Calculated properties

In the lab, CaGaGeH (P3m1) shows a volume of 17.90 Å³/atom (diffraction). Within PBE, CaGaGeH (P3m1) is found to have a cell volume per atom of 18.1 Å³/atom.